Q: What does HSE06@PBE give for the (010) surface of Ga4P2AsSb (Cm) (4.0 Å film)?
A: The theoretical smallest direct gap is 2.390 eV.

Q: What does HSE06@PBE give for monoclinic GaAlO₃(100) (17.7 Å film)?
A: The theoretical smallest direct gap is 5.159 eV.
Experimentally, GaAlO3 (alloy, R-3c) has a band gap of 6.45 eV (film, XPS energy-loss onset).

Q: What does DFT (PBEsol) give for θ-Al₂O₃(100) (17.3 Å film)?
A: The theoretical smallest direct gap is 4.492 eV.
Measurements on bulk Al2O3 (α (sapphire), R-3c) find a band gap of 8.8 eV.

Q: What does HSE06@PBE give for HfZrO₄(100) (Pmmn) (7.1 Å film)?
A: The theoretical smallest direct gap is 5.484 eV.

Q: What does DFT (PBE) give for rhombohedral GeSe(112̄0) (7.8 Å film)?
A: The theoretical smallest direct gap is 0.843 eV.
Measurements on bulk GeSe (orthorhombic layered, Pnma) find a smallest direct gap of 1.21 eV (300 K, photoreflectance).

Task: estimate the HSE06 hybrid DFT result for Lu₂YN₃(010) (Immm) (4.8 Å film).
Answer: theoretical smallest direct gap 1.605 eV

Task: estimate the LDA+U result for TaVO₅(010) (P2₁/m) (9.3 Å film).
Answer: theoretical smallest direct gap 1.250 eV

Q: What does r2SCAN+D3(BJ) give for a 2D slab of InGaSSe (R3m) (2 layers)?
A: The theoretical smallest direct gap is 1.706 eV.

Q: What does DFT (PBE) give for CdZnSb₃I(010) (Cc) (15.0 Å film)?
A: The theoretical smallest direct gap is 0.432 eV.

Task: estimate the HSE06 hybrid DFT result for hexagonal GeO₂.
Answer: theoretical smallest direct gap 5.342 eV
Experiment gives it a band gap of 6.6 eV (hexagonal, quartz type).

Q: What does HSE06 hybrid DFT give for fluorite CaF₂(111) (6.2 Å film)?
A: The theoretical smallest direct gap is 8.668 eV.
As measured, bulk CaF2 (Fm-3m) has a smallest direct gap of 12.1 eV (far-UV reflectance).

Task: estimate the DFT (PBEsol) result for Ga₂AlP₂As(010) (Imm2) (5.9 Å film).
Answer: theoretical smallest direct gap 0.591 eV

Task: estimate the DFT (PBEsol) result for InGaN₂(112̄0) (R3m) (10.2 Å film).
Answer: theoretical smallest direct gap 0.674 eV
When In0.5Ga0.5N (alloy, wurtzite, P63mc) is measured, the band gap is 1.75 eV (film, 295 K, optical absorption).

Q: What does HSE06@PBE give for the (010) surface of MgCd2S3 (Imm2) (12.2 Å film)?
A: The theoretical smallest direct gap is 2.945 eV.

Q: What does DFT (PBEsol) give for the (110) surface of rock-salt SrSe (Fm-3m) (19.7 Å film)?
A: The theoretical smallest direct gap is 1.746 eV.
In the lab, bulk SrSe (NaCl type, Fm-3m) shows a smallest direct gap of 4.47 eV (single crystal, 2 K, direct gap at X point).

Task: estimate the HSE06 hybrid DFT result for ScAgS₂(112̄0) (R3m) (7.4 Å film).
Answer: theoretical smallest direct gap 2.777 eV

Task: estimate the HSE06@PBE result for the (010) surface of monoclinic Ga2S3 (Cc) (9.6 Å film).
Answer: theoretical smallest direct gap 2.968 eV
As measured, bulk Ga2S3 (Cc) has a band gap of 3.2 eV.

Task: estimate the HSE06@PBE result for MgZn₃S₂Se₂ (P3m1).
Answer: theoretical smallest direct gap 2.441 eV

Task: estimate the DFT (PBEsol) result for the (010) surface of Ta2O5 (Pmmn) (19.5 Å film).
Answer: theoretical smallest direct gap 1.944 eV
Experimentally, bulk Ta2O5 (Amm2) has a band gap of 4.0 eV (powder, diffuse reflectance).

Q: What does DFT-LDA give for In₂GaAl₂As₅(010) (Cm) (4.1 Å film)?
A: The theoretical smallest direct gap is 1.855 eV.

Task: estimate the PBE0@PBE result for zinc blende SiGe(110) (11.7 Å film, hydrogen-capped).
Answer: theoretical smallest direct gap 2.197 eV

Q: What does HSE06@PBE give for Mg₄Zn₃O₇(100) (C2/m) (9.5 Å film)?
A: The theoretical smallest direct gap is 4.181 eV.

Task: estimate the DFT-LDA result for Si₃GeSn₂(100) (Imm2) (6.1 Å film, hydrogen-capped).
Answer: theoretical smallest direct gap 0.889 eV

Task: estimate the HSE06 hybrid DFT result for RbLi₂H₃(112̄0) (P3̄m1) (8.3 Å film) (remark: doubtful: the cells may differ in a second way, such as a distortion that only some of them made, so their differences needn't come from the stated change).
Answer: theoretical smallest direct gap 3.349 eV

Task: estimate the optB88-vdW result for InAlSeTe (P3m1).
Answer: theoretical smallest direct gap 0.379 eV

Q: What does HSE06+D3(BJ) give for a 2D slab of Sb₂Se₃ (Pnma) (2 layers)?
A: The theoretical smallest direct gap is 1.373 eV.
In the lab, bulk Sb2Se3 (orthorhombic, Pnma) shows a smallest direct gap of 1.17 eV (298 K).

Q: What does HSE06 hybrid DFT give for a (001)-cut slab of Sc₂SnO₅ (about 10 Å thick (on the ordered crystal's own axes))?
A: The theoretical smallest direct gap is 4.997 eV.

Task: estimate the DFT (PBEsol) result for the (001) surface of HfTiO4 (P21) (10.2 Å film) (remark: doubtful).
Answer: theoretical smallest direct gap 2.446 eV

Task: estimate the LAK result for alpha-GeTe(112̄0) (6.3 Å film).
Answer: theoretical smallest direct gap 0.839 eV

Q: What does HSE03 give for the (111) surface of C (Fd-3m) (4.1 Å film, hydrogen-capped)?
A: The theoretical smallest direct gap is 3.677 eV.
Measurements on bulk C (diamond, Fd-3m) find a smallest direct gap of 7.3 eV.

Q: What does DFT (PBEsol) give for Sc₃Al₂N₅(100) (C2/m) (13.3 Å film)?
A: The theoretical smallest direct gap is 0.329 eV.

Q: What does HSE06@PBE give for PbBr₂ (Cmce)?
A: The theoretical smallest direct gap is 3.354 eV.
Experimentally, PbBr2 (Pnma) has a band gap of 4.1 eV (8 K, two-photon excitation spectroscopy).